L12 FeNi3 (Pm-3m), +2% biaxial strain in the (001) plane | EAM (force field) | mean atomic volume 10.5 Å^3/atom; vs measured: unstrained FeNi3 (Pm-3m): volume = 11.14 Å³/atom (diffraction)
cubic hafnium monosilicide (HfSi) (No. 221) | DFT-PBEsol | ρ_calc 9.928 g/cm3 | nearest-neighbor distance averaged over all atoms 2.821 Å | lattice parameter a 3.257 Å | shortest distance between hafnium and a neighbouring atom 2.821 Å; vs measured: HfSi (FeB type, Pnma): density = 10.27 g/cm³
MgZnSSe (P3m1), +3% biaxial strain in the (0001) plane, other dimensions held | DFT-PBE | lowest Γ-point phonon frequency excluding acoustic modes (imaginary reported as negative) 60.00 1/cm
orthorhombic CoNiGeSi (No. 26), under uniaxial strain of -3% in the [001] direction, other dimensions fixed | DFT-PBEsol | mean density of states in a window of roughly ±0.2 eV centred on EF 0.336 states/eV per atom | σ (uniaxial, tension positive) -9.777 GPa
hexagonal WMoS2Se2 (No. 187), +1% (0001) biaxial strain, out-of-plane dimension fixed | r²SCAN+D3(BJ)-ATM | E(ε) − E(0) 3.188 meV per atom | average in-plane normal stress (+ tensile, − compressive) 2.578 GPa
wurtzite CdTe (P63mc) | Stillinger-Weber (force field) (remark: without LO-TO splitting) | highest optical phonon frequency at Γ 204 1/cm; vs measured: CdTe (F-43m): highest zone-centre phonon = 141 cm⁻¹ (Raman scattering)
ScBa2NbO6 (P4/mmm), +0.8% biaxial strain in the (001) plane | DFT-r2SCAN | mean atomic volume 14.2 Å^3/atom
rhombohedral SrCdF4 (No. 166) | DFT-PBEsol | VRH shear modulus G 29.90 GPa | Young's modulus (Voigt–Reuss–Hill average) 80.63 GPa | elastic constant C11 122.4 GPa | elastic constant C12 69.55 GPa | elastic constant C13 71.16 GPa